Calculated properties

At the PBE level, TiTaC2 in P2/m shows an average DOS within approximately ±0.4 eV of the Fermi level of 0.294 states/eV per atom.

According to r2SCAN, FeAuOTe in #67 has an average DOS within approximately ±0.4 eV of the Fermi level of 0.593 states/eV per atom and a maximum atom-resolved spin moment of 3.405 μB.

According to PBEsol, Pt$_{2}$TaSi$_{3}$ in #26 has an average DOS within approximately ±0.4 eV of the Fermi level of 0.300 states/eV per atom.

According to PBE, Hf$_{3}$WO$_{8}$ in #65 (remark: doubtful) has an average DOS within approximately ±0.4 eV of the Fermi level of 0.518 states/eV per atom.

When Fe2Ti (P63/mmc) is measured, the ordered moment is 1.4 μB (for Fe, the largest, on the 6h site, at 4 K). At the rSCAN level, C14 Laves phase Fe$_{2}$Ti in #194 (remark: doubtful) shows an average DOS within approximately ±0.4 eV of the Fermi level of 0.701 states/eV per atom, a spin polarisation of the electronic states near the Fermi level of -11.34 % and a maximum atom-resolved spin moment of 2.177 μB.

At the PBEsol level, Bi4TeSe in P-3m1 shows an average DOS within approximately ±0.4 eV of the Fermi level of 0.464 states/eV per atom.

At the r²SCAN+rVV10 level, NbW$_{2}$VS$_{8}$ in #25 (uniaxially strained by +2% along [100]) shows an average DOS within approximately ±0.4 eV of the Fermi level of 0.173 states/eV per atom, a spin polarisation of the electronic states near the Fermi level of -35.97 % and a maximum atom-resolved spin moment of 1.191 μB.

According to LDA, Ti$_{2}$Te$_{3}$ in #163 (uniaxially strained by -1.6% along [0001]) has an average DOS within approximately ±0.4 eV of the Fermi level of 0.802 states/eV per atom.

According to PBE, tau-boride Co$_{21}$Hf$_{2}$B$_{6}$ has an average DOS within approximately ±0.4 eV of the Fermi level of 1.083 states/eV per atom, a spin polarisation of the electronic states near the Fermi level of -45.85 % and a maximum atom-resolved spin moment of 1.661 μB.

According to PBEsol, ZrTi9Ge6 in Amm2 (+1.6% biaxial strain in the (010) plane, other dimensions held) has an average DOS within approximately ±0.4 eV of the Fermi level of 0.758 states/eV per atom, a strain energy of 6.496 meV/atom and an average in-plane normal stress (+ tensile, − compressive) of 4.802 GPa.

According to LDA, HfNbO₄ in Pmmn, #59 (remark: doubtful) has an average DOS within approximately ±0.4 eV of the Fermi level of 0.510 states/eV per atom.

According to PBE, CoCdO$_{2}$ in #47 (under 4.5 GPa) (remark: doubtful) has an average DOS within approximately ±0.4 eV of the Fermi level of 0.514 states/eV per atom.

At the PBE level, Ta$_{3}$ZrSi$_{8}$ in #8 shows an average DOS within approximately ±0.4 eV of the Fermi level of 0.418 states/eV per atom.

According to PBE, FeNi$_{4}$CuS$_{8}$ in #216 (uniaxially strained by +1% along [111]) has an average DOS within approximately ±0.4 eV of the Fermi level of 0.576 states/eV per atom.

At the LDA level, Cu$_{2}$MgCd$_{3}$O$_{6}$ in #157 shows an average DOS within approximately ±0.4 eV of the Fermi level of 0.572 states/eV per atom, a spin polarisation of the electronic states near the Fermi level of -38.42 % and a maximum atom-resolved spin moment of 0.520 μB.

At the rSCAN level, Ta6CN2 in P312 shows an average DOS within approximately ±0.4 eV of the Fermi level of 0.289 states/eV per atom.

According to r2SCAN, Ni$_{4}$Hf$_{3}$ in #148 has an average DOS within approximately ±0.4 eV of the Fermi level of 0.596 states/eV per atom.

At the PBEsol level, WNb$_{3}$Si$_{8}$ in #71 (lattice parameters set to Mo$_{3}$WSi$_{8}$ values) shows an average DOS within approximately ±0.4 eV of the Fermi level of 0.276 states/eV per atom.

At the PBE level, VHf$_{3}$S$_{8}$ in #10 (uniaxially strained by -2% along [010]) shows an average DOS within approximately ±0.4 eV of the Fermi level of 0.266 states/eV per atom, a spin polarisation of the electronic states near the Fermi level of 76.59 % and a maximum atom-resolved spin moment of 1.323 μB.

At the PBE level, V$_{3}$TiO$_{8}$ in #47 shows an average DOS within approximately ±0.4 eV of the Fermi level of 0.502 states/eV per atom, a spin polarisation of the electronic states near the Fermi level of 89.96 %, a maximum atom-resolved spin moment of 0.863 μB and a ΔE relative to the Immm configuration of 2.305 meV/atom.

At the r2SCAN level, Cu$_{7}$Mo$_{3}$Ti$_{3}$ in #160 shows an average DOS within approximately ±0.4 eV of the Fermi level of 0.983 states/eV per atom.

At the LAK level, In$_{2}$Pt$_{3}$ in #194 (under uniaxial strain of -2.25% in the [0001] direction, other dimensions fixed) (remark: doubtful) shows an average DOS within approximately ±0.4 eV of the Fermi level of 0.209 states/eV per atom.

According to SCAN, WNb$_{3}$O$_{8}$ in #65 (+1.5% (100) biaxial strain) has an average DOS within approximately ±0.4 eV of the Fermi level of 0.412 states/eV per atom.

According to r²SCAN+rVV10, CuSn$_{2}$O$_{3}$ in #35 has an average DOS within approximately ±0.4 eV of the Fermi level of 0.253 states/eV per atom.

According to RPBE, CoVSi in #62 has an average DOS within approximately ±0.4 eV of the Fermi level of 0.798 states/eV per atom.

According to LDA, Bi$_{2}$NbO$_{6}$ in #61 has an average DOS within approximately ±0.4 eV of the Fermi level of 0.425 states/eV per atom.

According to rSCAN, orthorhombic MoGe$_{2}$ has an average DOS within approximately ±0.4 eV of the Fermi level of 0.121 states/eV per atom.

At the r2SCAN level, Sn$_{3}$HfS$_{8}$ in #123 (under 5 GPa) shows an average DOS within approximately ±0.4 eV of the Fermi level of 0.557 states/eV per atom.

According to PBEsol, Mo3AlC2 in P63/mmc (-2.4% biaxial strain in the (0001) plane) has an average DOS within approximately ±0.4 eV of the Fermi level of 0.755 states/eV per atom and an average in-plane normal stress (+ tensile, − compressive) of -9.046 GPa.

At the LDA level, NiCo$_{2}$RuSi$_{8}$ in #65 (+2% (001) biaxial strain) shows an average DOS within approximately ±0.4 eV of the Fermi level of 0.356 states/eV per atom.

At the PBE+D3(BJ) level, Sb2Sr2CaFe2O8 in I4/mmm (remark: doubtful: the average over energy may be far from the value at the Fermi level itself, and can even change the other way) shows an average DOS within approximately ±0.4 eV of the Fermi level of 0.295 states/eV per atom and a spin polarisation of the electronic states near the Fermi level of -50.41 %.

At the WC level, Hf2MoWSi8 in C222 (on the lattice of Ti2MoWSi8) shows an average DOS within approximately ±0.4 eV of the Fermi level of 0.299 states/eV per atom.